At the GGA-PBEsol level, Ta2VMoC4 (R3m, No. 160) shows a formation energy of -0.4 eV/atom.
According to r²SCAN, Pt2Si (I4/mmm) has a lowest zone-center optical phonon frequency (negative if imaginary) of 34.97 1/cm.
According to LDA, RbAgZnO2 (I4mm, No. 107) has a computed energy band gap of 0.0 eV.
In experiments on LiO (P63/mmc), the volume is 8.37 Å³/atom (diffraction). At the BLYP level, LiO (P42/mnm, No. 136) shows an atomic volume of 11 Å³ per atom.
According to GGA-PBEsol, MgZnS2 (Cm) has a mean electronic dielectric constant ε_∞ of 5.029 and a static refractive index n(0) averaged over directions of 2.243.
At the GGA-PBEsol level, Hf3Ru2Pt (P4/mmm, No. 123) shows a formation energy of -0.8 eV/atom.
According to HSE06, Ag2HgHfSTe3 (Cm) has a computed direct gap E_g,dir of 1.370 eV.
At the r²SCAN level, BaGa2Po4 (I422, No. 97) shows a computed energy band gap of 0.3 eV.
At the HSE06 level, La2SeO5 (Aem2, No. 39) (at 8 GPa) shows a computed direct gap E_g,dir of 4.389 eV.
At the mTASK level, LiTlZrF6 (P312) (on the lattice of LiTlTiF6) shows a computed energy band gap of 7.1 eV.
At the LAK level, TiAg (Pmma, No. 51) shows a D(E) averaged from about 0.2 eV below to about 0.2 eV above E_F of 0.705 states/eV per atom, a Fermi-surface average of v_F of 3.920 10⁵ m/s, a spin polarisation in the vicinity of the Fermi level of -2.97 % and a maximum spin magnetic moment on a single atom of 1.078 Bohr magnetons.
At the GGA-PBEsol level, Ti2NiAl8 (P4/mmm, No. 123) (on the lattice of Zr2NiAl8) shows a D(E) averaged from about 0.4 eV below to about 0.4 eV above E_F of 0.525 states/eV per atom.
According to r²SCAN, MgCdPb2P4 (I-4) (remark: without LO-TO splitting) has a highest-frequency Γ mode without LO–TO splitting of 355 1/cm.
According to GGA-PBEsol, Y2FeZnC (P4/mmm, No. 123) (+1.2% uniaxial strain along [110]) (remark: without LO-TO splitting) has a highest-frequency Γ mode without LO–TO splitting of 756 1/cm.
At the HSE06 level, AgCoP (P4/nmm, No. 129) (remark: without LO-TO splitting) shows a highest-frequency Γ mode without LO–TO splitting of 359 1/cm.
According to GGA-PBEsol, SrRh2Sb2 (P3221, No. 154) has a D(E) averaged from about 0.4 eV below to about 0.4 eV above E_F of 0.352 states/eV per atom.